First-principles data

## monoclinic TaNbAsP [Pc]
DFT (PBEsol) results
enthalpy of formation: -0.85 eV atom⁻¹

## BeNi, (110) thin film, thickness: approx. 11 Å
DFT (PBEsol) results
unit-cell parameter a: 2.584 Å
b lattice parameter: 3.654 Å
average distance from each atom to its closest neighbor: 2.216 Å
thickness d from the bottommost to the topmost atom: 9.260 Å

## monoclinic ordered Ge1.5Si1.5N4 [C2], Bi_{Si} (site 1 of 2), 1 of 6 replaced
r2SCAN meta-GGA results
M_tot per cell: 1 Bohr magnetons
largest single-site spin moment (m_max): 0.163 Bohr magnetons

## rock salt thallium monoiodide, Te_{I}, 1 of 16 replaced
DFT (PBE) results
remark: doubtful
M_tot per cell: 0.248 Bohr magnetons
largest single-site spin moment (m_max): 0.056 Bohr magnetons

## orthorhombic WMoGeSi3 [Amm2]
DFT (PBE) results
bulk modulus K: 200 GPa

## tetragonal Sc2AlN3 [P4/mmm], Se_{N} (next to 2 Al and 4 Sc), 1 of 24 replaced
r2SCAN meta-GGA results
unit-cell parameter a: 3.183 Å
cell length c: 13.12 Å
average distance from the dopant site to its 6 nearest neighbors: 2.458 Å
change in average atomic volume: 5.576 %

## orthorhombic YSc2N3 [Cmcm], (001)-oriented surface, 11.7 Å slab
r2SCAN meta-GGA results
surface energy σ: 1.13 J/m2

## rock salt gadolinium monoantimonide, (001)-oriented surface, 9.2 Å slab
DFT-LDA results
surface energy σ: 0.71 J/m2

## tetragonal Nb3B2 [P4/mbm]
r2SCAN+rVV10 results
density of states within about 0.4 eV of the Fermi energy: 0.302 states/eV per atom

## monoclinic SnPb4S3Te2 [Cm], V_{Pb}^{×} (site 2 of 4), 30-atom supercell, referenced to the pure elements
rev-vdW-DF2 results
ΔEf: 2.01 eV

## tetragonal CoNiSi4 [P4/mmm], V_{Co}^{×}, biaxial ε∥ = -2% on (001), 24 atoms/cell
DFT (PBEsol) results
density of states within about 0.4 eV of the Fermi energy: 0.229 states/eV per atom

## Sb2SeTe2 [Pm]
HSE06@PBE results
remark: doubtful: the gap is so narrow that the bands may be crossed or inverted
calculated bandgap: 0.05 eV
experimental value: Sb2SeTe2 (alloy, R-3m): band gap = 0.24 eV (300 K, infrared transmission)

## titanium(II) oxide (TiO), (10-11) thin film, thickness: approx. 7 Å
DFT (PBEsol) results
unit-cell parameter a: 4.956 Å
b lattice parameter: 10.29 Å
average distance from each atom to its closest neighbor: 1.956 Å
thickness d from the bottommost to the topmost atom: 6.402 Å

## orthorhombic Al2In2P2AsSb [Pmm2]
DFT (PBE) results
enthalpy of formation: -0.29 eV atom⁻¹

## cubic ScPdZnAl [F-43m], (110)-oriented surface, 9.0 Å slab
PET-OMAD-S (machine-learned potential) results
surface energy σ: 1.31 J/m2

## hexagonal ordered NbS0.5Se1.5 [P-6m2], H_{i}^{×}, 36 atoms/cell
GFN1-xTB (tight binding) results
density of states within about 0.4 eV of the Fermi energy: 0.969 states/eV per atom

## monoclinic SnGeSb2Te5 [Cm], Br_{Te} (site 2 of 5), 1 of 20 replaced
DFT-LDA results
remark: doubtful: it includes the strain energy of another functional's geometry
energy of substitution: -1.01 eV

## rhombohedral In2Ga2PAs3 [R3m]
r2SCAN meta-GGA results
calculated bandgap: 0.35 eV

## Ti4GaAlC2 [P-6m2], N substituting for C, 1 in 8
DFT (PBEsol) results
energy of substitution: -2.36 eV

## tetragonal Na2SnBi5 [I4/mmm]
DFT (PBEsol) results
density of states within about 0.4 eV of the Fermi energy: 0.528 states/eV per atom

## orthorhombic NbMo5 [Cmmm], (010)-oriented surface, 6.7 Å slab
PET-MAD-S 1.6 (machine-learned potential) results
surface energy σ: 2.86 J/m2

## trigonal HfZrTi2Se8 [P3m1]
r2SCAN+D3(BJ) results
unit-cell parameter a: 3.663 Å
cell length c: 24.34 Å

## wurtzite tin monocarbide, (10-10)-oriented surface, H-terminated 15.4 Å slab
r2SCAN meta-GGA results
calculated smallest direct gap: 1.770 eV

## In2MoO6 [P42/mnm], (001) surface, 19.3 Å film
DFT (PBE) results
calculated smallest direct gap: 1.074 eV

## monoclinic InScO3 [C2/m], (100)-oriented surface, 23.0 Å slab
DFT (PBEsol) results
ionization potential (IP): 6.20 eV

## cubic ordered InSb0.75P0.25 [P-43m]
DFT (PBEsol) results
bulk modulus K: 47 GPa

## tetragonal Mg2CdHg2S5 [I-4m2]
SevenNet-l3i5+D3(BJ) (machine-learned potential) results
enthalpy of formation: -0.81 eV atom⁻¹

## rock salt lead monotelluride
DFT (PBEsol) results
average electron effective mass: 0.12 mₑ
experimental value: electron mass = 0.21 m_e (halite, density-of-states)

## hexagonal tungsten sulfide selenide (WSeS) [P-6m2], Se_{W}^{×} (next to 6 Se), 24 atoms/cell
PBE+D3(BJ) results
average outward relaxation of the first-neighbor shell around the defect: 0.130 Å
largest host-atom relaxation distance: 0.203 Å

## Ni2Cu3, (001) thin film, approx. thickness: 13 Å, orientation: {110} (parent cubic basis), substitution: Pt for outermost Ni
DFT (PBEsol) results
calculated bandgap: 0.00 eV

## aluminium trichloride (AlCl3), 2D sheet
HSE03 results
electron affinity χ: 2.10 eV

## HfNb2CN2 [Immm]
DFT (PBE) results
density of states within about 0.2 eV of the Fermi energy: 0.403 states/eV per atom